DFT results

Compound & Symmetry & Case & Theory & Remark & Result & expt. \\
\hline
Cd$_{2}$O$_{4}$Sn & - & slab cut parallel to the (010) plane, about 10 Å thick & HSE06@PBE & - & calculated min. direct gap 2.020 eV & - \\
Ga$_{3}$Te$_{4}$ & I4$_{1}$/amd & Ge substituting for Ga (6-fold site), 1 in 12 & PET-OMat-S (machine-learned potential) & - & substitution energy 0.32 eV & - \\
Ge$_{5}$P$_{6}$Si & - & two-dimensional (2D) nanosheet & DFT (r2SCAN) & - & ΔE$_{mix}$ vs. isostructural 2D GeP and 2D SiP 1.198 meV per atom & - \\
B4N2AsP & Pm & - & SevenNet-0 (machine-learned potential) & - & alloy formation enthalpy from the R3m parent compounds B$_{2}$NP and B$_{2}$NAs 2.441 meV per atom & - \\
hexagonal GeSb$_{4}$Te$_{7}$ & P-3m1 & neutral Te-on-Sb antisite defect (site 2 of 2), 36-atom cell, from the pure elements & SevenNet-0 (machine-learned potential) & doubtful: it includes the strain energy of another functional's geometry & formation energy 0.52 eV & - \\
Al2InGaTeSe3 & Cm & sheet, 2 layers & PBE+D3(BJ) & - & mean nearest-neighbor separation 2.498 Å; thickness t measured between outermost atomic centres 13.45 Å; mean interlayer distance 8.271 Å & - \\
stibioclaudetite (AsO$_{3}$Sb) & - & - & rSCAN & doubtful: it includes the strain energy of another functional's geometry & ΔH$_{f}$ -1.40 eV per atom & - \\
ordered TaAs$_{0.25}$P$_{0.75}$ & C2 & - & DFT-PBE & - & Hill-averaged shear modulus G$_{H}$ 117.5 GPa; VRH Young's modulus 294.2 GPa; highest Gamma-point phonon wavenumber of the calculated cell 402.1 cm⁻¹; alloy formation enthalpy from the I41md parent compounds TaAs and TaP 12.08 meV per atom; Poisson's ratio (Voigt–Reuss–Hill average) 0.252; polycrystalline longitudinal sound velocity 5.584 km/s & - \\
ordered Ga$_{0.75}$Al$_{0.125}$In$_{0.125}$P & Pm & - & HSE06@PBE & - & calculated electronic band gap 2.11 eV & - \\
Ti2CN & R-3m & Pb substituting for Ti (next to 6 C), 25% Pb & DFT-PBEsol & - & a-axis length 3.108 Å; unit-cell edge length c 32.52 Å; mean dopant-site bond length (CN = 6) 2.627 Å; per-atom volume change ΔV/V$_{0}$ 17.98 % & - \\
ordered LaMg$_{0.75}$Zn$_{0.25}$ & Im-3m & neutral La vacancy, 32-atom cell, from the pure elements & DFT-PBEsol & doubtful: it includes the strain energy of another functional's geometry & formation energy 2.12 eV & - \\
NNaO$_{2}$ & Imm2 & (110) facet, 15.2 Å film & HSE06@PBE & - & ionization potential 6.99 eV & - \\
CoNiSi$_{6}$Ti & P3m1 & Ru substituting for Co, 1 in 4 & DFT (r2SCAN) & - & density of electronic states g(E) within roughly 0.4 eV on either side of the Fermi level 0.277 states/eV per atom & - \\
ordered GeTe$_{0.75}$Se$_{0.25}$ & - & two-dimensional (2D) nanosheet & DFT (r2SCAN) & - & ionization potential 4.39 eV & - \\
gamma-CuTi & - & (100) facet, 6.2 Å film & DFT-PBE & - & density of electronic states g(E) within roughly 0.2 eV on either side of the Fermi level 1.125 states/eV per atom & - \\
AsBrCoZn & R3m & (11-20) facet, 7.0 Å film & DFT (LDA) & doubtful & density of electronic states g(E) within roughly 0.2 eV on either side of the Fermi level 0.578 states/eV per atom & - \\
2H-S$_{2}$W & - & two-dimensional (2D) nanosheet, 2 layers & DFT (LDA) & - & cleavage energy E$_{cl}$ 0.20 J m-2 & - \\
ordered Zr$_{0.5}$Hf$_{0.5}$N & P4/mmm & - & DFT-PBEsol & - & a-axis length 3.200 Å; unit-cell edge length c 4.530 Å; density 10.66 g/cm^3; mean nearest-neighbor separation 2.263 Å; min. internuclear distance 2.263 Å & - \\
K2PtCl6-type Cl$_{6}$Rb$_{2}$Zr & - & - & PET-OMat-S (machine-learned potential) & - & ΔH$_{f}$ -2.16 eV per atom & - \\
ordered AlP$_{0.375}$As$_{0.625}$ & Cm & S substituting for As (site 3 of 5), 1 in 10 & PBEsol0 & - & calculated largest eigenvalue gap in the neighborhood of the Fermi level 1.871 eV; calculated E$_{LUMO}$ − E$_{HOMO}$ 0.000 eV & - \\
ordered In$_{0.5}$Al$_{0.5}$N & Cm & neutral In vacancy (site 1 of 3), 36-atom cell & PBE+D3(BJ) & - & total spin moment m$_{s}$ of the cell 3 Bohr magnetons; largest atomic spin magnetic moment 0.725 Bohr magnetons & - \\
Si-II & - & - & rSCAN & - & density of electronic states g(E) within roughly 0.4 eV on either side of the Fermi level 0.300 states/eV per atom & - \\
ordered Sc$_{0.6}$In$_{0.4}$N & C2/m & Pb substituting for In, 1 in 6 & DFT-PBEsol & - & a-axis length 10.67 Å; b-axis lattice constant 3.227 Å; unit-cell edge length c 7.897 Å; mean dopant-site bond length (CN = 6) 2.386 Å; per-atom volume change ΔV/V$_{0}$ 1.776 % & - \\
Cd$_{2}$Pb$_{3}$SeTe$_{4}$ & R-3m & (11-20) facet, 6.6 Å film & DFT-PBE & - & ionization potential 4.44 eV & - \\
tetradymite-type Sb$_{2}$SeTe$_{2}$ & R-3m & P substituting for Te, under +2% of biaxial strain in the (0001) plane, 25% P & PBE+D3(BJ) & - & a-axis length 4.272 Å; unit-cell edge length c 26.78 Å; mean dopant-site bond length (CN = 3) 2.754 Å; per-atom volume change ΔV/V$_{0}$ -6.555 % & - \\
CrIP & R3m & two-dimensional (2D) nanosheet, 1 layer & DFT (LDA) & doubtful & work function 4.66 eV & - \\
PtCoO2 & R-3m & Bi substituting for Co, 1 in 7 & DFT-PBE & - & substitution energy 3.33 eV & - \\
GeO$_{6}$Si$_{2}$ & C222 & - & HSE06@PBE & - & calculated electronic band gap 6.36 eV & - \\
PtInGa & F-43m & (110) surface, 6.5 Å film & revPBE & doubtful: it includes the strain energy of another functional's geometry & specific surface energy 0.75 J m-2 & - \\
1T-TiTe2 & P-3m1 & - & PBE+D3(BJ) & - & average volume per atom 25.0 Å3/atom & volume = 26.76 Å³/atom (diffraction) \\
willemite-II Si3N4 & I-43d & Bi substituting for Si, 1 in 12 & RPBE & doubtful: it includes the strain energy of another functional's geometry & substitution energy 7.06 eV & - \\
IrLaSi$_{3}$ & I4mm & neutral Si vacancy (4-fold site), 25-atom cell & DFT-PBEsol & - & mean outward relaxation of the nearest neighbours around the defect 0.030 Å; largest atomic shift in the host crystal 0.067 Å & - \\